Calculated properties

With DFT-r2SCAN, we obtain for ZnSi23 (Pm-3n) an atomic volume of 22.1 A^3/atom. With DFT-r2SCAN, we obtain for YAu2ZnAl2 (P-3m1) an atomic volume of 18.6 A^3/atom. With DFT-r2SCAN, we obtain for Y3Fe2Co7 (R-3m) an atomic volume of 14.8 A^3/atom. With DFT-r2SCAN, we obtain for Y3Pt4Si4 (Immm) an atomic volume of 17.7 A^3/atom. With DFT-r2SCAN, we obtain for Rh3PdSb2 (Pmc21) an atomic volume of 16.5 A^3/atom. With DFT-r2SCAN, we obtain for Fe2RhPt8 (C2/m) an atomic volume of 14.7 A^3/atom. With r²SCAN+rVV10, we obtain for C16H12N2NiO5 (P-1) an atomic volume of 10.0 A^3/atom. Calculations on La2PdZrS5 (Cmc21) with DFT-r2SCAN yield an atomic volume of 21.6 A^3/atom. Calculations on Mg2AgAu5 (I4/mmm) with DFT-r2SCAN yield an atomic volume of 17.3 A^3/atom. With DFT-r2SCAN, we obtain for La2UZrN4 (P2/m) an atomic volume of 15.3 A^3/atom. With DFT-r2SCAN, we obtain for Na6Nb8O15(PO4)5 (R32) an atomic volume of 12.8 A^3/atom. Measurements on it find a volume of 12.78 Å³/atom (diffraction). With DFT-r2SCAN, we obtain for Sc2Hf2Al (Cmcm) an atomic volume of 21.4 A^3/atom. With r²SCAN+rVV10, we obtain for CsCuTeBr6 (C2) an atomic volume of 36.1 A^3/atom. With DFT-r2SCAN, we obtain for La2CuN (Cmcm) an atomic volume of 21.4 A^3/atom. With DFT-r2SCAN, we obtain for Na2InTiS4 (P2/m) an atomic volume of 20.0 A^3/atom. With DFT-r2SCAN, we obtain for calcium sulfite (CaSO3) (P21/c) an atomic volume of 13.1 A^3/atom. Calculations on K2YGaI6 (R3) with r²SCAN+rVV10 yield an atomic volume of 43.0 A^3/atom. With r²SCAN+rVV10, we obtain for BaPuBr6 (R-3) an atomic volume of 36.9 A^3/atom. With DFT-r2SCAN, we obtain for CrRh3S4 (P-43m) an atomic volume of 20.1 A^3/atom. With DFT-r2SCAN, we obtain for Ba2CuMgSb2F14 (P-1) an atomic volume of 15.2 A^3/atom. With DFT-r2SCAN, we obtain for SrAl2GeO6 (C2/c) an atomic volume of 13.9 A^3/atom. With DFT-r2SCAN, we obtain for Cs2RbYF6 (Fm-3m) an atomic volume of 22.5 A^3/atom. In experiments on Cs2RbYF6 (Fm-3m), the volume is 22.29 Å³/atom (diffraction). Calculations on ZnUF6 (C2/m) with r²SCAN+U yield an atomic volume of 17.3 A^3/atom. Calculations on PbMg2Cl6 (P-31m) with r²SCAN+rVV10 yield an atomic volume of 24.8 A^3/atom. Calculations on CaPt2Ga2 (I4/mmm) with DFT-r2SCAN yield an atomic volume of 18.4 A^3/atom. With r²SCAN+rVV10, we obtain for BaIrB (P4/nmm) an atomic volume of 24.8 A^3/atom. Calculations on ZrAsSe (P4/nmm) with DFT-r2SCAN yield an atomic volume of 19.9 A^3/atom. With DFT-r2SCAN, we obtain for Pd2PtAg (Cmmm) an atomic volume of 15.4 A^3/atom. Calculations on LaZrIn6 (P4/mmm) with DFT-r2SCAN yield an atomic volume of 24.6 A^3/atom. With DFT-r2SCAN, we obtain for CoNiPt6 (P4/mmm) an atomic volume of 14.4 A^3/atom. Calculations on Y3Ag4Sn4 (Immm) with DFT-r2SCAN yield an atomic volume of 23.2 A^3/atom. With r²SCAN+rVV10, we obtain for Na3PrY2Te6 (C2/m) an atomic volume of 31.9 A^3/atom.